Calculated properties

- antifluorite sodium sulfide in Fm-3m: PBE+D4 formation enthalpy -1.11 eV atom⁻¹; vs measured: formation enthalpy -365 kJ/mol (298 K, thermochemical tables)
- Pb2HfRuO6 in I4mm: PBEsol formation enthalpy -1.85 eV atom⁻¹